At the hybrid DFT (HSE06) level, a (110) film of MgO (about 10 Å thick, with Zn for the outermost Mg) shows an ionisation energy of 6.71 eV.
At the HSE06@PBE level, the (100) surface of Si2CN4 (Aea2) (8.3 Å film) shows an ionisation energy of 7.39 eV.
According to DFT (r2SCAN), the (100) surface plane of AlGaTeO6 (P-421m) (4.6 Å film) has an ionisation energy of 8.41 eV.
At the HSE06@PBE level, the (110) surface plane of GaInN2 (I-42d) (3.4 Å film) shows an ionisation energy of 6.35 eV.
At the PW91 level, the (100) surface plane of GeSiO4 (Cmmm) (6.1 Å film) shows an ionisation energy of 8.25 eV.
At the PBE0@PBE level, the (010) surface plane of YTaO4 (yttrium orthotantalate) (P2/c) (10.7 Å film) shows an ionisation energy of 9.22 eV.
According to vdW-DF-cx, the (11-20) surface plane of AlBN2 (P3m1) (4.3 Å film) has an ionisation energy of 4.95 eV.
At the HSE06@PBE level, a thin film exposing the (110) face of GaAs (gallium monoarsenide) (about 8 Å thick, with Sb for the outermost As) shows an ionisation energy of 4.72 eV.
At the HSE06@PBE level, a sheet of tetragonal BiOBr (P4/nmm) (2 layers) shows an ionisation energy of 7.76 eV. Experimentally, BiOBr (P4/nmm) has an ionisation energy of 5.94 eV (as-prepared powder, UPS).
At the DFT (PBE) level, a sheet of PbBr2 (R-3m) (1 layer) shows an ionisation energy of 7.19 eV.
At the PW91 level, the (10-10) surface plane of Ga5InP3As3 (P31m) (12.0 Å film) shows an ionisation energy of 5.21 eV.
At the hybrid DFT (HSE06) level, a sheet of SnPtS2Se2 (Pm) (3 layers) (remark: doubtful) shows an ionisation energy of 6.55 eV.
According to HSE06@PBE, the (111) surface plane of K2S (dipotassium monosulfide) (Fm-3m) (12.7 Å film) has an ionisation energy of 3.95 eV.
According to RPBE, the (010) surface of MgZn3O4 (Cm) (8.1 Å film) has an ionisation energy of 5.41 eV.
At the HSE06@PBE level, a sheet of GaSe (P-6m2) (4 layers) shows an ionisation energy of 5.54 eV. Experimentally, GaSe (P-6m2) has an ionisation energy of 5.4 eV (ultraviolet photoemission in ultrahigh vacuum).
At the rev-vdW-DF2 level, an isolated sheet of ZnPS3 (C2/m) (1 layer) shows an ionisation energy of 5.97 eV.
At the DFT (PBEsol) level, the (10-10) surface plane of ZnMg2O3 (P-3m1) (10.4 Å film) shows an ionisation energy of 3.97 eV.
According to DFT (LDA), an isolated sheet of In5AlTe3Se3 (remark: doubtful) has an ionisation energy of 5.72 eV.
At the hybrid DFT (HSE06) level, a (10-10) film of AlAs (about 14 Å thick, with P for the outermost As) shows an ionisation energy of 5.94 eV.
At the DFT (PBE) level, an isolated sheet of PbSnSe2 shows an ionisation energy of 4.11 eV.
At the DFT (PBE) level, a neutral aluminum-on-gallium antisite defect (next to 1 Al and 3 Se) in a sheet of Ga3Al5Te4Se4 (32-atom cell) (remark: doubtful) shows an ionisation energy of 4.64 eV.
At the DFT (PBE) level, the (001) surface of rock-salt CdS (Fm-3m) (10.8 Å film) shows an ionisation energy of 5.14 eV. In experiments on CdS (P63mc), the ionisation energy is 7.21 eV.
At the r2SCAN+rVV10 level, an isolated sheet of shcherbinaite (divanadium pentoxide) (2 layers) shows an ionisation energy of 9.15 eV.
According to vdW-DF2, the (001) surface plane of SiGe (Pmma) (5.6 Å film, hydrogen-capped) has an ionisation energy of 5.59 eV.